{"compound": "tin dioxide", "space_group": "I-42d", "measured": "SnO2 (P42/mnm): band gap = 3.5 eV (approximate)", "method": "r2SCAN meta-GGA", "calculated band gap Eg [eV]": 2.96}
{"compound": "Ti2Si2O7", "space_group": "C2/m", "method": "harmonic phonons (r²SCAN, with PBEsol+U's Born charges)", "min. optical phonon freq. at Γ (DFT-r2SCAN, neg. if imag.) [cm^-1]": 122, "highest Γ-point phonon frequency without LO-TO splitting (r2SCAN) [cm^-1]": 1185, "ω_min at cell-doubling q-points (r2SCAN, negative if imaginary) [cm^-1]": 84, "wavenumber of the largest imaginary mode at the r²SCAN level (written as negative, 0 if absent) [cm^-1]": 0, "upper limit of the r2SCAN phonon spectrum [cm^-1]": 1250, "average phonon frequency (r2SCAN) [cm^-1]": 478}
{"compound": "Ga8As7P", "space_group": "F-43m", "method": "r2SCAN meta-GGA", "bulk modulus K [GPa]": 74}
{"compound": "AgZnGaTe3", "space_group": "C2221", "system": "(130) facet", "method": "r²SCAN+rVV10", "surface energy γ [J m⁻²]": 0.41}
{"compound": "Ca2BiO4", "space_group": "Pbam", "method": "r2SCAN meta-GGA", "bulk modulus K [GPa]": 112}
{"compound": "monoclinic Li2ZrO3", "space_group": "C2/c", "method": "AMSET (on r²SCAN's bands)", "μe in the photodiode [cm²/(V s)]": 35.7, "hole mobility in the photodiode [cm²/(V s)]": 6.8}
{"compound": "AgCuTiTe3", "space_group": "C2/m", "method": "r2SCAN meta-GGA", "magnetization M [μB/atom]": 0.00}
{"compound": "Ba4RhO6", "space_group": "I4/mmm", "method": "r2SCAN meta-GGA", "cell volume per atom [Å³/atom]": 17.5}
{"compound": "MnCo", "space_group": "Pm-3m", "method": "phonons alone in PBEsol, with the spins held in order, at 300 K", "phonon-limited electron mean free path at 300 K [nm]": 21.6, "electron-phonon resistivity ρe-ph at T = 300 K [μΩ·cm]": 7.52}
{"compound": "Ba2HfTiO6", "space_group": "P4mm", "system": "gap: HSE06, wavelength: 532, pitch: 239, height: 266", "method": "Meep, on r²SCAN with the gap of HSE06", "efficiency η of a metalens zone (λ = 532 nm) [%]": 35}
{"compound": "Ge5Te6", "space_group": "C2/m", "method": "r²SCAN with spin-orbit coupling", "E_inv (r2SCAN, negative for inverted bands) [eV]": 0.07}
{"compound": "CoTiO3", "space_group": "R-3", "measured": "density = 5 g/cm³ (rhombohedral, 298 K)", "method": "r2SCAN meta-GGA", "volumetric mass density [g cm⁻³]": 5.04, "decomposition energy ΔEd (compound minus competing phases) [meV/atom]": 8, "cohesion energy [eV per atom]": 6.05}
{"compound": "Zn5In2Te8", "space_group": "I-4m2", "method": "r²SCAN+rVV10", "modulus of elasticity in shear [GPa]": 21, "Young's modulus [GPa]": 54}
{"compound": "SbSiTe3", "space_group": "R-3", "method": "vdW-DF-cx", "volumetric mass density [g cm⁻³]": 5.65, "decomposition energy ΔEd (compound minus competing phases) [meV/atom]": -28}
{"compound": "Fe2Ti2O7", "space_group": "P-1", "system": "temperature: 300", "method": "Boltzmann equation in r²SCAN+U", "mean relative phonon linewidth at 300 K (r2SCAN+U) [%]": 2.4, "relative contribution of phonon coherences to the lattice thermal conductivity at 300 K (BTE, r2SCAN+U) [%]": 14.00}
{"compound": "LuInO3", "space_group": "Ibca", "measured": "LuInO3 (P63cm): density = 8.3 g/cm³", "method": "r2SCAN meta-GGA", "volumetric mass density [g cm⁻³]": 8.28, "decomposition energy ΔEd (compound minus competing phases) [meV/atom]": 29, "cohesion energy [eV per atom]": 5.88}
{"compound": "CdIn4Sb4Se", "space_group": "R3m", "system": "(11-23) facet", "method": "r²SCAN+rVV10", "surface energy γ [J m⁻²]": 0.62}
{"compound": "Hf2VIr3", "space_group": "R-3m", "system": "(10-11) surface", "method": "r2SCAN meta-GGA", "surface energy γ [J m⁻²]": 2.57}
{"compound": "SrSnGeO5", "space_group": "C2/c", "method": "the Bethe-Salpeter equation (on r²SCAN's bands)", "BSE binding energy of the lowest singlet exciton [eV]": 0.424, "exciton singlet–triplet splitting [meV]": 114.2, "energy of the first non-dark singlet exciton relative to the lowest singlet [meV]": 312, "energy offset ΔE of the lowest optically bright exciton from the lowest singlet state [meV]": 312}
{"compound": "LaB2O4Cl", "space_group": "P-1", "measured": "volume = 13.53 Å³/atom (diffraction)", "method": "r²SCAN+rVV10", "cell volume per atom [Å³/atom]": 13.3}
{"compound": "orthorhombic beryllium silicon nitride", "space_group": "Pna21", "system": "(100) facet", "method": "r²SCAN+rVV10", "surface energy γ [J m⁻²]": 2.86}
{"compound": "FeSb4", "space_group": "C2/m", "method": "r2SCAN meta-GGA", "volumetric mass density [g cm⁻³]": 6.76, "decomposition energy ΔEd (compound minus competing phases) [meV/atom]": 110, "cohesion energy [eV per atom]": 2.86, "D(EF) [per eV per atom]": 0.33}
{"compound": "Nb2Cr2C3", "space_group": "Cmcm", "system": "(130) facet", "method": "r2SCAN meta-GGA", "work function Φ [eV]": 3.99}
{"compound": "Ca2Ir3Al9", "space_group": "Cmcm", "system": "(310) facet", "method": "r2SCAN meta-GGA", "surface energy γ [J m⁻²]": 1.46}